{"compound": "1T-platinum disulfide", "space_group": "P-3m1", "system": "+3% biaxial (10-10) strain at constant perpendicular cell length", "method": "rVV10", "remark": "without LO-TO splitting", "highest zone-center phonon frequency [cm-1]": 307, "experiment": "PtS2 (P-3m1): highest zone-centre phonon 343 cm⁻¹ (film, Raman)"}
{"compound": "copper scandium aluminum oxide (Cu3ScAl2O6)", "space_group": "C2/m", "method": "r2SCAN", "shear modulus (Hill average) [GPa]": 72.18, "Young's modulus (Hill average) [GPa]": 190.2, "highest zone-centre vibration of the computed cell [cm⁻¹]": 752.5, "energy of mixing from CuAlO2 and CuScO2 in the R-3m structure [meV/atom]": 36.85, "Poisson's ratio (Hill average)": 0.317, "longitudinal speed of sound in a polycrystal [km/s]": 7.395}
{"compound": "La3As2Se", "space_group": "Immm", "method": "SevenNet-0 (machine-learned potential)", "formation energy [eV/atom]": -1.77}
{"compound": "barium calcium zinc arsenide (BaCaZnAs2)", "space_group": "Cmc21", "method": "r2SCAN", "density [g/cm³]": 4.880, "mean distance to the nearest neighbour [Å]": 2.797, "lattice constant a [Å]": 4.345, "lattice constant b [Å]": 17.29, "lattice constant c [Å]": 7.113, "mean distance from As to its 2 nearest neighbours [Å]": 2.618}
{"compound": "A15 GaMo3", "space_group": "Pm-3n", "method": "PBEsol", "formation energy [eV/atom]": -0.20, "experiment": "formation enthalpy -66.4 kJ/mol (powder, high-temperature direct synthesis calorimetry)"}
{"compound": "barium calcium niobium oxide (Ba2CaNbO6)", "space_group": "C2/m", "system": "-4.5% uniaxial strain parallel to [100]", "method": "HISS", "density of states within about 0.2 eV of the Fermi level [states/eV per atom]": 0.488, "energy relative to the unstrained cell [meV/atom]": 8.739, "uniaxial stress, positive in tension [GPa]": -5.835}
{"compound": "NbS2Te2Zr", "space_group": "Cm", "method": "r²SCAN+D3(BJ)", "mean distance from the Nb site to its 3 nearest neighbours [Å]": 2.484}
{"compound": "Hf2Se2Te4Zr", "space_group": "P3m1", "system": "+0.8% uniaxial strain parallel to [11-20]", "method": "r²SCAN+D3(BJ)", "lattice constant a [Å]": 3.910, "lattice constant c [Å]": 19.74, "density [g/cm³]": 7.062, "mean distance to the nearest neighbour [Å]": 2.792, "shortest distance from Te to its first shell of neighbours [Å]": 2.867, "longest distance from Te to its first shell of neighbours [Å]": 2.917}
{"compound": "TiIrCoAl", "space_group": "F-43m", "system": "at 12 GPa", "method": "PBEsol", "mean Fermi velocity [10⁵ m/s]": 3.254, "largest spin moment on one atom [μB]": 0.885}
{"compound": "scandium indium aluminum nitride (ScInAl2N4)", "space_group": "R3m", "method": "HSE06", "theoretical smallest direct gap [eV]": 3.690}
{"compound": "BaNi3Cu2 intermetallic", "space_group": "P6/mmm", "method": "LAK", "density of states within about 0.2 eV of the Fermi level [states/eV per atom]": 0.869}
{"compound": "tialite (aluminum titanate)", "system": "+2% uniaxial strain parallel to [001]", "method": "HSE06+BSE", "binding energy of the lowest direct exciton [eV]": 1.022, "energy of the lowest bright exciton [eV]": 4.051, "refractive index at 589 nm with excitons": 2.050, "experiment": "unstrained Al2TiO5 (orthorhombic, Cmcm): refractive index 2.04 (at 589 nm, greatest principal value)"}
{"compound": "NbB4", "space_group": "P63/mmc", "method": "PBEsol", "remark": "without LO-TO splitting", "highest zone-center phonon frequency [cm-1]": 922}
{"compound": "AsB4PSb2", "space_group": "I-42m", "system": "(001) in-plane biaxial strain of +1.5%", "method": "r2SCAN", "volume [Å³/atom]": 15.6}
{"compound": "As4CdGe2Zn", "space_group": "I-4", "method": "PBEsol", "formation energy [eV/atom]": -0.08}
{"compound": "MgPtAgIn intermetallic", "space_group": "F-43m", "method": "r2SCAN", "remark": "without LO-TO splitting", "highest zone-center phonon frequency [cm-1]": 233}
{"compound": "silica", "space_group": "I-42d", "system": "+3% uniaxial strain parallel to [110]", "method": "r2SCAN", "lattice constant a [Å]": 5.037, "lattice constant c [Å]": 7.271, "density [g/cm³]": 2.164, "mean distance to the nearest neighbour [Å]": 1.612, "shortest distance from Si to its first shell of neighbours [Å]": 1.612, "longest distance from Si to its first shell of neighbours [Å]": 1.612, "experiment": "unstrained SiO2 (phase not stated): density 2.65 g/cm³ (crystalline); unstrained SiO2 (β-cristobalite, I-42d): a = 5.07, c = 7.17 Å"}
{"compound": "Ti2SSeTe2", "space_group": "P3m1", "method": "r²SCAN+rVV10", "density of states within about 0.2 eV of the Fermi level [states/eV per atom]": 0.400, "shear modulus (Hill average) [GPa]": 20.26, "Young's modulus (Hill average) [GPa]": 50.37, "elastic constant C11 [GPa]": 97.68, "elastic constant C12 [GPa]": 25.35, "elastic constant C13 [GPa]": 10.60}
{"compound": "copper aluminum iodide (CuAlI4)", "space_group": "I-4", "method": "r2SCAN", "formation energy [eV/atom]": -0.77}
{"compound": "AsP2Ta3", "space_group": "P-6m2", "method": "PET-OMat-S (machine-learned potential)", "shear modulus (Hill average) [GPa]": 120.7, "Young's modulus (Hill average) [GPa]": 298.5, "elastic constant C11 [GPa]": 276.8, "elastic constant C12 [GPa]": 115.7, "elastic constant C13 [GPa]": 134.9, "elastic constant C33 [GPa]": 404.5}
{"compound": "Cs2SSb2Te3", "space_group": "P1", "method": "PET-MAD-S 1.6 (machine-learned potential)", "volume [Å³/atom]": 44.6}
{"compound": "kesterite Ag2GeS4Zn", "method": "PET-MAD-S 1.6 (machine-learned potential)", "remark": "without LO-TO splitting", "highest zone-center phonon frequency [cm-1]": 355}
{"compound": "GeIO6Sc", "space_group": "P312", "method": "r2SCAN", "volume [Å³/atom]": 13.1}
{"compound": "LaSi", "space_group": "Pnma", "system": "on the lattice of ZrSi", "method": "PBEsol", "density of states within about 0.2 eV of the Fermi level [states/eV per atom]": 0.687}